C10H4Cl2N4S4 (P21/c): theory against experiment

### Volume
| source | value | notes |
|---|---|---|
| HSE06+D3 | 14.74 Å³/atom | calculated |
| r2SCAN+rVV10 | 13.69 Å³/atom | calculated |
| r2SCAN+D3(BJ)-ATM | 14.04 Å³/atom | calculated |
| r2SCAN+D3(BJ) | 13.88 Å³/atom | calculated |
| PET-OMat-S+D3(BJ) (machine-learned potential) | 13.86 Å³/atom | calculated |
| rVV10 | 13.83 Å³/atom | calculated |
| expt. | 14.43 Å³/atom | 293 K, diffraction |